ZnRuO4 [P2/c, No. 13] | r²SCAN (remark: without scattering by spins) | lattice thermal conductivity κ_a at 300 K from r2SCAN BTE calculations: 4.30 W m-1 K-1 | phonon thermal conductivity along b at 300 K from r²SCAN Boltzmann transport calculations: 3.49 W m-1 K-1 | lattice thermal conductivity along the c axis at 300 K (BTE, r2SCAN): 7.51 W m-1 K-1 | average LTC at 300 K excluding isotope scattering, from r2SCAN Boltzmann transport calculations: 5.16 W m-1 K-1 | lattice contribution to the thermal conductivity at 300 K, maximized over direction (Boltzmann equation, r2SCAN functional): 7.53 W m-1 K-1
ordered Ge0.125Si0.875 [P-43m, No. 215] | r²SCAN+rVV10 | lattice thermal conductivity κ_a at 300 K from r2SCAN BTE calculations: 67.48 W m-1 K-1 | phonon thermal conductivity along b at 300 K from r²SCAN Boltzmann transport calculations: 67.48 W m-1 K-1 | lattice thermal conductivity along the c axis at 300 K (BTE, r2SCAN): 67.48 W m-1 K-1 | phonon mean free path at 50% cumulative lattice thermal conductivity at 300 K (BTE, r2SCAN): 328.9 nm | average LTC at 300 K excluding isotope scattering, from r2SCAN Boltzmann transport calculations: 75.16 W m-1 K-1 | 4-phonon to total scattering rate ratio for heat-carrying modes (phonon BTE, r2SCAN, 300 K): 5.3 %
Ca2LaAuF8 (110) surface [I4/mmm, No. 139] | r²SCAN | surface formation energy: 0.48 J/m²
Sc3Sn7 [Cmmm, No. 65] | r²SCAN | net spin moment: 0.00 μ_B/atom
A15 Nb3Te | the Boltzmann equation for a metal (on r²SCAN's electron-phonon coupling, with PBEsol's spin-orbit correction) | electron mean free path at 300 K: 4.0 nm | electron-phonon resistivity ρ_e-ph at T = 300 K: 35.18 uOhm cm | r2SCAN square-wire resistivity ρ (w = 8 nm, T = 300 K, any SOC correction included): 53.9 uOhm cm | Drude relaxation time at 300 K (r2SCAN, with any spin-orbit correction): 6.8 fs | ratio of worst-direction to best-direction resistivity in r2SCAN, after any SOC correction: 1.00 | phonon-limited resistivity at 300 K along the most conductive direction (r2SCAN, with any spin-orbit correction): 35.18 uOhm cm
MgTeO4 [P2/c, No. 13] | r²SCAN | formation energy per atom: -1.77 eV atom⁻¹
HgTl2O (11-20) surface [R3m, No. 160] | r²SCAN | surface formation energy: 0.23 J/m²
Zn2VN3 [Cmc21, No. 36] | HSE06 with spin-orbit coupling | electron density-of-states effective mass on the n side: 0.84 m_e | calculated minimum direct gap minus fundamental gap: 0.19 eV
LiMgP [P-43m, No. 215] | r²SCAN, quasi-harmonic to first order | average linear CTE at 300 K (r2SCAN): 17.04 ppm/K | mean α_L (r²SCAN, 300–1000 K): 18.9 ppm/K | Grüneisen γ (300 K, r²SCAN): 1.28 | isochoric temperature derivative of pressure at 300 K from r2SCAN: 2.51 MPa/K
Ho5Pt2Bi [I4/mcm, No. 140] | r²SCAN+rVV10 | bulk modulus: 75 GPa
RbSb [P212121, No. 19] | AMSET without the carriers' screening of phonons (r²SCAN's bands fitted to HSE06's, with spin-orbit coupling) | fraction of hole scattering due to polar phonons in the pure crystal at 600 K: 96 % | thermoelectric power factor (PF) anisotropy ratio, best/worst axis, with hole doping optimized for the best axis (AMSET, T = 600 K): 16.7 | maximum p-type power factor along the best axis at 600 K from AMSET: 11.5 μW/(cm K²) | p-type conductivity at p = 10¹⁹ cm⁻³ and 600 K (AMSET): 4 S/cm | μ_p from AMSET at 600 K and 10¹⁹ holes/cm³: 2 cm²/Vs
Cu2MgSnTe4 [I-42m] | AMSET without the carriers' screening of phonons (r²SCAN's bands fitted to HSE06's, with spin-orbit coupling) | μ_e (AMSET, 300 K): 662 cm²/Vs | maximum n-type power factor at 300 K (AMSET): 18.0 μW/(cm K²) | S (AMSET, n_e = 10¹⁹ cm⁻³, T = 300 K): -199 μV/K | peak dimensionless figure of merit for electron carriers at 300 K with an assumed phonon thermal conductivity κ_ph: 0.42 | AMSET electron mobility along the second-best axis at 300 K: 653 cm²/Vs | electron POP scattering rate at 300 K (undoped crystal): 9.8 per ps
Zr5C4N [R-3m, No. 166] | r²SCAN | formation energy per atom: -1.22 eV atom⁻¹
RhZn6 [C2/c, No. 15] | r²SCAN | spectral width of the hyperbolic region: 0.00 eV | chroma: 2 | L*: 78 | a*: 1 | colour coordinate b*: -1 | smallest principal plasma frequency ħω_p: 4.90 eV
HoCo2Ge2 [I4/mmm] | PBEsol (remark: 4f moments left out) | net spin moment: 0.00 μ_B/atom; vs experiment: saturation moment per atom 1.78 μB (in a saturating field, along c, 1.85 K, SQUID magnetization isotherm up to 70 kOe)
orthorhombic InS | r²SCAN+rVV10 | V/N: 23.7 Å³/atom; vs experiment: volume 23.29 Å³/atom (diffraction)
ScSbSe3 [R3m] | HSE06, with r²SCAN's spin-orbit correction | calculated absorber energy bandgap (E_g) in the photodiode: 0.96 eV
NaCl-type YAs | PBEsol | density: 5.73 g/cm3 | formation energy with respect to competing phases: -245 meV atom⁻¹ | Fermi-level density of states: 0.11 per eV per atom; vs experiment: density 5.59 g/cm³ (298 K)
BiMoAsO6 [C2] | HSE06 | V/N: 15.9 Å³/atom
K2InSb [Pbcm, No. 57] | r²SCAN | net spin moment: 0.00 μ_B/atom
BaRh3Ga2 (20-21) surface [P6/mmm, No. 191] | r²SCAN | surface formation energy: 1.36 J/m²
AlB2 [P6/mmm, No. 191] | PBEsol | square-wire resistivity ρ (w = 8 nm, T = 300 K): 12.1 uOhm cm
Ba4ZrNb9O18 (001) surface [I4/mmm, No. 139] | r²SCAN | surface formation energy: 1.13 J/m²
thiogallate-type CdAl2Se4 | TASK | calculated min. direct gap minus E_g (TASK mGGA): 0.00 eV
HfMoAl [Cmcm, No. 63] | r²SCAN, for the best-conducting or the mean polarisation (remark: above a zero of ε1 at 1.16 eV that is too damped to count) | energy of the first plasmon for the polarisation of highest conductivity or averaged over polarisations: 19.21 eV
ZrIr [Cmcm, No. 63] | r²SCAN | density: 12.86 g/cm3 | formation energy with respect to competing phases: -124 meV atom⁻¹ | cohesive energy E_c: 7.38 eV atom⁻¹ | Fermi-level density of states: 0.33 per eV per atom
Ag5InSn [P21/m, No. 11] | r²SCAN | V/N: 18.9 Å³/atom
Nb3C [P6322, No. 182] | r²SCAN | net spin moment: 0.00 μ_B/atom
Ca3V2O8 [C2/m, No. 12] | r²SCAN | V/N: 12.9 Å³/atom
Zr4AlGe [I422] | r²SCAN | clean-limit London penetration depth (r2SCAN, with any spin-orbit correction): 72 nm | ξ_clean (r²SCAN, incl. spin-orbit coupling correction, if any): 1240 nm | product λ⟨ω²⟩ of EPC constant and mean square phonon frequency in r2SCAN, with any SOC correction: 151 meV² | logarithmic moment ω_log of the Eliashberg spectral function at the r2SCAN level, after any spin-orbit correction: 17.4 meV | pair-breaking current density in the absence of defects: 1.59 MA/cm²
La3InTe6 [Pnnm] | r²SCAN | V/N: 33.7 Å³/atom
Ta4SeS [P4mm] | r²SCAN+rVV10 | formation energy per atom: -0.61 eV atom⁻¹